Computed values

| crystal | space group | case | theory | remark | result | expt. |
|---|---|---|---|---|---|---|
| Mn1 S2(001) surface | Pa-3 | 5.4-Å-thick slab | PBE | doubtful: it includes the strain energy of another functional's geometry | surface energy per unit area 0.64 J/m² | - |
| La1 P2 Ru2(101) surface | I4/mmm | 11.3-Å-thick slab | r²SCAN+rVV10 | - | workfunction 4.74 eV | - |
| I-Cu2WS4 | I-42m | nanosheet, layer number N = 1 | LDA | doubtful: it includes the strain energy of another functional's geometry | formation energy per atom -0.48 eV/atom | - |
| Cl6 Cu3 Li1 Na2 | P31m | - | PET-OMat-S+D3(BJ) (machine-learned potential) | - | maximum zone-centre vibrational frequency of the computational cell 417.7 cm-1; mixing energy relative to LiCuCl2 and NaCuCl2 in the P3m1 structure -5.004 meV atom⁻¹ | - |
| WSeTe | P-3m1 | - | rev-vdW-DF2 | - | calculated band-gap energy 0.15 eV | - |
| wulfenite (PbMoO4) | - | Nb_{Mo}, 1 in every 4 substituted | r2SCAN | - | length of lattice vector a 5.424 angstrom; unit-cell edge length c 11.85 angstrom; doped-site bond distance d_avg, averaged over the 4 nearest neighbours 1.867 angstrom; relative variation of the volume per atom -2.896 % | - |
| N7 O1 Si6 | Pm | two widely spaced dopants | PBEsol | - | E(pair) − E(isolated defects) -1.260 eV | - |
| L12 AlFe3 | Pm-3m | (111) surface, 10.4 Å film | PBE | doubtful: it includes the strain energy of another functional's geometry | surface energy per unit area 2.07 J/m² | - |
| Ge1 Ni1 Ru1 Si1 | P21/m | - | PBE | - | length of lattice vector a 5.467 angstrom; unit-cell edge length b 3.136 angstrom; unit-cell edge length c 6.468 angstrom; D_calc 7.801 g cm⁻³; mean nearest-neighbour distance 2.378 angstrom; conventional unit cell angle β 90.21 degrees | - |
| Hf4 Ni4 Pb3 Si1 | P-43m | - | PBEsol | - | volume per atom 18.2 Å³/atom | - |
| Na1 S1 Sb1 Se1(11-20) surface | R3m | 6.1-Å-thick slab | HSE06@PBE | - | calculated direct gap E_g,dir 1.389 eV | - |
| LaAgF4 | R-3m | neutral F interstitial, 24-atom cell, from the pure elements | PBE | doubtful | E_f -1.48 eV | - |
| As1 Nb1 P1 Ta1(010) surface | Imm2 | 10.2-Å-thick slab | optB88-vdW | doubtful: it includes the strain energy of another functional's geometry | surface energy per unit area 2.66 J/m² | - |
| ordered Zr0.5Ti0.5Si | Pmn21 | - | PET-OMat-S (machine-learned potential) | without LO-TO splitting | top zone-centre optical mode 410 cm-1 | - |
| 4H-SiC | P63mc | neutral C vacancy (site 2 of 2), 72-atom cell | PBE | doubtful: the moment doesn't fit the electron count, so bands are partly filled on this k-mesh | net spin magnetisation per cell 1.333 μ_B; largest single-site spin moment (m_max) 0.057 μ_B | - |
| Al1 As1 Ga1 N1(11-20) surface | R3m | 5.3-Å-thick slab | PBE | - | electron affinity 4.20 eV | - |
| B2 VFe | - | - | PBEsol | - | length of lattice vector a 2.838 angstrom; D_calc 7.755 g cm⁻³; mean nearest-neighbour distance 2.458 angstrom; minimum nearest-neighbour distance 2.458 angstrom | a = 2.91 Å (295 K, experimental value quoted from the Pearson database) |
| wurtzite ZnO | P63mc | - | SevenNet-0 (machine-learned potential) | - | volume per atom 12.4 Å³/atom | volume = 11.90 Å³/atom (293 K, diffraction) |
| Co7 Ge6 Ti4 | Im-3m | - | MS2 | doubtful | near-Fermi-level density of states (DOS, window half-width ≈ 0.4 eV) 0.585 states/eV per atom | - |
| rhombohedral BiFeO3 | R3c | neutral Vac_{Bi}, periodic cell with 30 atoms | PBE | - | mean radial displacement of the defect's first coordination shell (positive outward) 0.248 angstrom; maximum atomic displacement in the host lattice 0.372 angstrom | - |
| antifluorite Rb2S(111) surface | - | 18.1-Å-thick slab | HSE06@PBE | - | ionization potential (IP) 3.64 eV | - |
| Al2 As1 Ga2 P3 | Fmm2 | - | r2SCAN | - | polycrystalline transverse sound velocity 3.824 km/s; Debye temperature from elastic constants 458.0 K | - |
| tetragonal CsO2 | - | Rb_{Cs}, 1 in every 8 substituted | rSCAN | doubtful | near-Fermi-level density of states (DOS, window half-width ≈ 0.4 eV) 1.327 states/eV per atom | - |
| ordered Pt2Ge0.25Si0.75 | P2/m | neutral Vac_{Si} (site 1 of 2), 24-site supercell, all Δμ = 0 relative to the elemental phases | PBEsol | - | E_f 3.01 eV | - |